* Ca8CdMgSe10 (P3m1): MACE-MPA-0 (machine-learned potential) elastic constant C44 20.38 GPa, Poisson's ratio (Hill average) 0.352, longitudinal speed of sound in a polycrystal 4.204 km/s, transverse speed of sound in a polycrystal 2.011 km/s, elastic Debye temperature 213.4 K
* MgCd2S3 (P63mc), +2% biaxial strain in the (10-10) plane: PET-MAD-S 1.6 (machine-learned potential) volume 24.9 Å³ per atom
* WHfO5 (Pm): PBEsol lattice constant a 3.875 Å, lattice constant b 3.795 Å, lattice constant c 6.558 Å, density 7.711 g/cm³, mean distance to the nearest neighbour 1.895 Å, β of the conventional cell 99.00 °
* Cu2MgMn3O8 (R-3m): LDA+U largest spin moment on one atom 3.244 μB
* GaAgSeTe (P3m1), uniaxial strain ε = -2.4% along [0001]: PBE+D3 density of states within about 0.2 eV of the Fermi level 0.355 states/eV per atom, mean Fermi velocity 6.268 10⁵ m/s
* SnZrSe4 (I-4): SevenNet-0 (machine-learned potential) lowest optical phonon at the zone centre (negative if imaginary) 35.29 cm⁻¹
* Cd2SeTe (P3m1), -1.5% biaxial strain in the (11-20) plane: HSE06@PBE computed smallest direct gap 0.975 eV
* Ti2AlCuO6 (R3), -2.25% biaxial (0001) strain at constant perpendicular cell length: PBEsol (remark: doubtful: two programs disagree under PBEsol) hole mass (harmonic mean over directions) 3.505 m_e
* PtS2, sheet: r2SCAN+SOC electron affinity 4.58 eV
* V2FeMn2O8 (Cmce): r2SCAN net magnetic moment 0.00 μB per atom
* MoRuN2 (R-3m): optB88-vdW formation energy -0.07 eV per atom
* Mg4Ga2O7 (P63/mmc): PBEsol mean electron effective mass 0.29 electron masses
* Cd4S2SeTe (P4mm): optB88-vdW bulk modulus 44 GPa
* Hf3SnO8 (P-4m2): HSE06@PBE computed smallest direct gap 4.276 eV
* MnCuP (P4/nmm): MACE-MPA-0 (machine-learned potential) volume 11.6 Å³ per atom
* HfPtSSe3, sheet: HSE06@PBE computed band gap 1.23 eV
* YTe (P-6m2), +0.75% biaxial strain in the (0001) plane: MACE-MPA-0 (machine-learned potential) volume 29.6 Å³ per atom [experiment: unstrained YTe (Fm-3m): volume = 28.30 Å³/atom (diffraction)]
* Hf2NbTiSi4 (Pm): rev-vdW-DF2 density of states within about 0.2 eV of the Fermi level 0.419 states/eV per atom
* BiTeCl (P6_3mc), ε_biax = +1.5% in the (0001) plane: PET-OMat-S+D3(BJ) (machine-learned potential) energy relative to the unstrained cell 2.595 meV/atom, mean in-plane stress, positive in tension 0.813 GPa
* ReTe2 (P-3m1): r2SCAN net magnetic moment 0.48 μB per atom
* AlCuNiTi (P4mm), ε_biax = -1.2% in the (001) plane: WC density of states within about 0.2 eV of the Fermi level 0.862 states/eV per atom, mean Fermi velocity 3.568 10⁵ m/s, spin polarisation near the Fermi level 6.65 %, largest spin moment on one atom 0.301 μB
* Sn4S3Se3Te2 (P3m1): optB88-vdW computed band gap 0.00 eV
* CoErGe (Pnma): PBE formation energy -0.68 eV per atom
* Sr2TiMoO6 (P4/mmm): PBE volume 12.5 Å³ per atom
* Mn3CuP4O16 (Pm): PBE+U net magnetic moment 0.50 μB per atom
* FeCu (P4/mmm): PBE (remark: doubtful: it includes the strain energy of another functional's geometry) formation energy 0.10 eV per atom [experiment: FeCu (alloy, Fm-3m): formation enthalpy = 0.1347 eV/atom (DSC heat of decomposition into Fe and Cu)]
* GePbCSn (Pmm2), P = 4.5 GPa: rev-vdW-DF2 (remark: doubtful) mean Fermi velocity 7.387 10⁵ m/s
* Ni3Ru7 (Amm2), ε_biax = -0.8% in the (100) plane: PBE density of states within about 0.2 eV of the Fermi level 1.144 states/eV per atom, energy relative to the unstrained cell 3.137 meV/atom, mean in-plane stress, positive in tension -4.695 GPa
* Zr3Pb2CaO9 (P4mm): PBEsol density 6.755 g/cm³, mean distance to the nearest neighbour 2.120 Å, lattice constant a 4.092 Å, lattice constant c 12.80 Å, mean distance from the Zr site to its 5 nearest neighbours 2.055 Å
* TiZr2HfO8 (C222), ε_biax = -1% in the (001) plane: PBEsol lattice constant a 5.504 Å, lattice constant b 10.29 Å, lattice constant c 5.635 Å, density 5.588 g/cm³, mean distance to the nearest neighbour 2.002 Å, shortest distance from Ti to its first shell of neighbours 1.956 Å
* AlIn2GaAs2Bi2 (Pmm2): PBEsol (remark: without LO-TO splitting) highest zone-center phonon frequency 302 cm⁻¹
* AlGaO3 (R3c): PBEsol computed band gap 3.57 eV [experiment: AlGaO3 (alloy, R-3c): band gap = 6.45 eV (film, XPS energy-loss onset)]